- YScZn$_6$ (P4/mmm, No. 123): r²SCAN lattice constant a 4.547 Å, c-axis length 6.450 Å
- PdCrO$_4$ (I4$_1$md, No. 109): r²SCAN lattice constant a 6.317 Å, c-axis length 6.011 Å
- Ba2MgAg3Zn4 (P-4m2): r²SCAN lattice constant a 4.534 Å, c-axis length 11.58 Å
- IrPTe (Pca2$_1$, No. 29), S substitutional on P (SP), 1 out of 8: r²SCAN lattice constant a 6.071 Å, unit-cell edge length b 6.098 Å, c-axis length 6.057 Å, average distance from the dopant site to its 4 nearest neighbors 2.474 Å, per-atom volume change ΔV/V$_0$ 0.090 %
- Sc$_6$Si$_2$C (Fm$\bar{3}$m, No. 225), Hf substitutional on Sc (HfSc), 1 out of 24: r²SCAN lattice constant a 8.754 Å, mean dopant–nearest-neighbour distance 2.220 Å, per-atom volume change ΔV/V$_0$ -0.239 %
- HfZrRuRh (F$\bar{4}$3m, No. 216): r²SCAN lattice constant a 6.508 Å
- wolframite-type GaTaO$_4$: HSE06 lattice constant a 4.599 Å, unit-cell edge length b 5.580 Å, c-axis length 4.969 Å, crystal density 8.198 g/cc, mean nearest-neighbour (NN) spacing 1.929 Å, average distance d$_{avg}$ from Ta to the 6 nearest atoms 1.996 Å [measured: a = 4.592, b = 5.569, c = 4.965 Å (powder, Rietveld refinement, on the paper's own axes)]
- NaCaClBr2 (Cmcm): r²SCAN lattice constant a 4.140 Å, unit-cell edge length b 13.42 Å, c-axis length 10.02 Å, crystal density 3.081 g/cc, mean nearest-neighbour (NN) spacing 2.820 Å, minimum distance between any two atoms 2.757 Å
- Ti$_5$C$_4$N (Immm, No. 71): r²SCAN lattice constant a 3.052 Å, unit-cell edge length b 4.307 Å, c-axis length 15.26 Å, crystal density 4.990 g/cc, mean nearest-neighbour (NN) spacing 2.144 Å, average distance d$_{avg}$ from Ti to the 6 nearest atoms 2.157 Å
- CsRbTeSe (P3m1, No. 156), Sb substitutional on Te (SbTe), 1 out of 9: r²SCAN lattice constant a 5.767 Å, c-axis length 6.485 Å, mean dopant–nearest-neighbour distance 2.587 Å, per-atom volume change ΔV/V$_0$ 0.258 %
- Ag$_4$SnBi (F$\bar{4}$3m, No. 216): r²SCAN lattice constant a 7.981 Å
- pyrite-type ZnO$_2$: r²SCAN lattice constant a 4.873 Å [measured: a = 4.871 Å (cubic, X-ray diffraction)]
- La$_3$B$_2$N$_4$ (Immm, No. 71): r²SCAN lattice constant a 3.632 Å, unit-cell edge length b 6.420 Å, c-axis length 11.00 Å, crystal density 6.401 g/cc, mean nearest-neighbour (NN) spacing 1.854 Å, minimum distance between any two atoms 1.476 Å [measured: density 6.43 g/cm³ (orthorhombic, single crystal, calculated from X-ray cell, X-ray diffraction)]
- alpha-MoB$_2$ (P6/mmm, No. 191): r²SCAN lattice constant a 3.017 Å, c-axis length 3.323 Å [measured: a = 3.05, c = 3.11 Å (C32)]
- Rb$_2$LiAsO$_4$ (P2$_1$, No. 4), Cs substitutional on Rb (CsRb) (7-fold site), 1 out of 8: HSE06 lattice constant a 5.842 Å, unit-cell edge length b 7.962 Å, c-axis length 6.642 Å, average distance from the dopant site to its 7 nearest neighbors 3.097 Å, per-atom volume change ΔV/V$_0$ 1.636 %
- Ta2Se (P4/nmm): r2SCAN+D3(BJ) lattice constant a 3.367 Å, c-axis length 9.918 Å [measured: a = 3.375, c = 9.832 Å]